DFT results

Q: What does DFT (PBEsol) give for monoclinic Ti4Ni4GeSi3 (Pm, monoclinic) (P = 8 GPa)?
A: The volume is 12 Å³ per atom.

Q: What does DFT (PBE) give for cubic ZrSe2 (Fm-3m, cubic)?
A: The volume is 24 Å³ per atom.

Task: estimate the DFT (PBEsol) result for CeB3C3 (R3m) (+1.5% biaxial strain in the (0001) plane).
Answer: volume 10 Å³ per atom

In experiments on unstrained FeN (F-43m), the volume is 9.99 Å³/atom (diffraction).
Q: What does optB88-vdW give for zinc-blende FeN (F-43m) (-1.6% uniaxial strain along [110])?
A: The volume is 9 Å³ per atom.